Simulation summary

## rhombohedral Ge1 O4 Zr1 in #166
MACE-MPA-0+D3(BJ) (machine-learned potential) results
remark: doubtful: it relaxed to a cell whose proportions differ from the given one's by over 8%
enthalpy of formation: -2.41 eV/atom

## hexagonal O9 Sb2 Si3 in #176
MACE-MPA-0+D3(BJ) (machine-learned potential) results
enthalpy of formation: -2.48 eV/atom

## tetragonal Al2 In1 N4 Sc1 in #82
DFT (LDA) results
remark: doubtful: it includes the strain energy of another functional's geometry
enthalpy of formation: -1.35 eV/atom

## CsNiFeAs2 in I-4m2
DFT-PBEsol results
remark: doubtful: it includes the strain energy of another functional's geometry
enthalpy of formation: -0.37 eV/atom

## orthorhombic Hf1 Nb2 O8 W1 in #47
DFT-PBEsol results
enthalpy of formation: -2.60 eV/atom

## monoclinic Cl1 Na1 O3 in #11
PBEsol+D3(BJ) results
remark: doubtful: it includes the strain energy of another functional's geometry
enthalpy of formation: -0.79 eV/atom
experiment: Cl1 Na1 O3 (P213): formation enthalpy -366 kJ/mol, or -0.758 eV per atom (at 298 K, from a table of selected values)

## trigonal Hf1 Mo1 Se3 Te1 in #156
PET-MAD-S 1.6 (machine-learned potential) results
remark: doubtful: it includes the strain energy of another functional's geometry
enthalpy of formation: -0.81 eV/atom

## rhombohedral C1 N1 Nb1 Ti1 in #160
DFT-PBEsol results
enthalpy of formation: -1.23 eV/atom

## tetragonal Ba1 In1 La1 O4 in #107
revPBE results
remark: doubtful: it includes the strain energy of another functional's geometry
enthalpy of formation: -2.32 eV/atom

## CsSn4As3 in P4/mmm
PET-MAD-S 1.6 (machine-learned potential) results
remark: doubtful: it relaxed to a cell whose proportions differ from the given one's by over 8%
enthalpy of formation: -0.01 eV/atom

## rhombohedral Mn2 Se3 in #148
AM05 results
remark: doubtful: it includes the strain energy of another functional's geometry
enthalpy of formation: -0.39 eV/atom

## hexagonal Mn2 P1 in #189, FM state
RPBE results
enthalpy of formation: -0.51 eV/atom